Computed values

Y7Al16SbN24 [Pm] | r²SCANh | computed energy gap: 2.3 eV
ThHf5N8 [P4332] | hybrid DFT (HSE06) | computed energy gap: 2.0 eV
Ag13Sb12O37 [R3] | hybrid DFT (HSE06) | computed energy gap: 0.0 eV
PbCd2Br6 [R-3m] | hybrid DFT (HSE06) | computed energy gap: 3.3 eV
La3 S6 Y1 [No. 12] | hybrid DFT (HSE06) | computed energy gap: 2.7 eV
In1 O3 W1 [No. 221] | DFT (r2SCAN) | computed energy gap: 0.0 eV
Mn1 N32 Nb1 Sr24 W6 [No. 8] | an optimally tuned hybrid with spin-orbit coupling | computed energy gap: 2.2 eV
Al1 B3 Be6 Ga8 N24 Si6 [No. 1] | hybrid DFT (HSE06) | computed energy gap: 5.8 eV
Ca3 Mg21 O32 Ti4 [No. 65] | hybrid DFT (HSE06) | computed energy gap: 5.5 eV
K1 Pt1 Sr2 Y1 Zn3 [No. 164] | r²SCAN+rVV10 | computed energy gap: 0.0 eV
gamma-Ca3(PO4)2 | an optimally tuned hybrid | computed energy gap: 9.1 eV
C6 Cl6 Cs1 Ge3 Hf6 Ta6 [No. 189] | DFT (r2SCAN) | computed energy gap: 0.0 eV
LiZn8Be6AlS16 [P1] | r²SCAN+rVV10 | computed energy gap: 3.8 eV
Li3 Nb1 O4 [No. 121] | hybrid DFT (HSE06) | computed energy gap: 7.0 eV
Bi2 O4 Sn1 [No. 139] | hybrid DFT (HSE06) | computed energy gap: 0.0 eV
Li2 O3 Sn1 [No. 12] | G0W0 with spin-orbit coupling | computed energy gap: 6.0 eV
Ba2 Be2 O3 Te1 [No. 155] | hybrid DFT (HSE06) | computed energy gap: 3.5 eV
Cd1 F6 Sr1 Tl2 [No. 51] | hybrid DFT (HSE06) | computed energy gap: 4.1 eV
F12 K8 Mg1 Nb1 O3 Tl3 [No. 107] | DD-RSH-CAM with spin-orbit coupling | computed energy gap: 4.9 eV
Ag1 Se2 Tm1 [No. 113] | hybrid DFT (HSE06) (remark: 4f levels left out) | computed energy gap: 1.9 eV
Be1 Pd1 Se2 [No. 131] | hybrid DFT (HSE06) | computed energy gap: 1.1 eV
F4 O1 Si2 Te1 [No. 63] | G0W0 with spin-orbit coupling | computed energy gap: 6.3 eV
LaReBeB3 [Pbam] | hybrid DFT (HSE06) | computed energy gap: 0.1 eV
Ag1 Cs1 Te1 [No. 148] | hybrid DFT (HSE06) | computed energy gap: 2.0 eV
Ca3 H1 Mn4 Na1 O23 Si8 [No. 1] | r²SCAN+U | computed energy gap: 3.4 eV
Na2Th8(CN2)5N8 [R-3m] | hybrid DFT (HSE06) | computed energy gap: 2.9 eV
Li5InTe3 [Pnma] | hybrid DFT (HSE06) | computed energy gap: 2.0 eV
Ba5 O15 Ta4 [No. 164] | hybrid DFT (HSE06) | computed energy gap: 4.5 eV [expt.: band gap = 3.98 eV (powder, UV-vis diffuse reflectance)]
Ag1 Ba11 Lu23 O48 Sr1 [No. 1] | hybrid DFT (HSE06) | computed energy gap: 1.5 eV
Ge2 Nd2 O7 [No. 227] | hybrid DFT (HSE06) (remark: 4f levels left out) | computed energy gap: 4.3 eV
CsRbGa2O(BO3)2 [C2221] | hybrid DFT (HSE06) | computed energy gap: 5.3 eV
Cd1 Ge1 In3 N5 [No. 4] | hybrid DFT (HSE06) | computed energy gap: 1.2 eV